First-principles data

| crystal | space group | case | functional | formation energy [eV/atom] | measured |
|---|---|---|---|---|---|
| MgTiTeO6 | P42nm | - | r²SCAN+U | -2.37 | - |
| LiHfS2 | R3m | - | DFT-r2SCAN | -1.65 | - |
| CaLa8Hf15Ir16 | P-4m2 | - | DFT-r2SCAN | -0.86 | - |
| ordered Hf0.8Ti0.2N | R-3m | - | DFT-r2SCAN | -1.88 | - |
| CdGa4P4S | R3m | - | r²SCAN+rVV10 | -0.55 | - |
| Li5Ni5Sn2O12 | C2 | - | DFT-HSE06 | -1.69 | - |
| Cu7AsS6 | P213 | - | DFT-r2SCAN | -0.18 | - |
| IrTe2 | P-3m1 | - | vdW-DF-cx | -0.23 | - |
| AgSbS | Pnma | no spin | r²SCAN+rVV10 | -0.10 | - |
| TlPd2Te3 | P-3m1 | - | r²SCAN+rVV10 | -0.40 | - |
| NdOSe | Cmce | - | r²SCAN+D4 | -2.77 | - |
| Sc5In | Cmmm | - | DFT-r2SCAN | -0.21 | - |
| Er2Sn2O7 | Fd-3m | - | DFT-HSE06 | -2.68 | - |
| Sr26LuO27 | Fm-3m | - | r²SCAN0 | -2.95 | - |
| TbPt2Cu3 | P6/mmm | - | DFT-r2SCAN | -0.60 | - |
| Sc5SiTe4 | R-3m | - | DFT-PBEsol | -1.15 | - |
| CdAsP | I212121 | - | r²SCAN+rVV10 | -0.13 | - |
| ZrS3 | P21/m | - | vdW-DF3-opt2 | -1.34 | formation enthalpy = -619.8 kJ/mol (powder, assessed value from Chemical Thermodynamics of Zirconium) |
| Rb3GeO3(NH2) | P-1 | - | DFT-r2SCAN | -1.33 | - |
| ScCuGe | P-62m | - | r²SCAN+rVV10 | -0.72 | - |
| Mn5GeSi2 | Amm2 | - | DFT-r2SCAN | -0.31 | - |
| ZrMn6Sn6 | P6/mmm | - | DFT-r2SCAN | -0.14 | - |
| LaCu2Al4Si | Pmm2 | - | r²SCAN+rVV10 | -0.36 | - |
| Rb8Li8Mg7MoO16 | P1 | - | DFT-r2SCAN | -1.99 | - |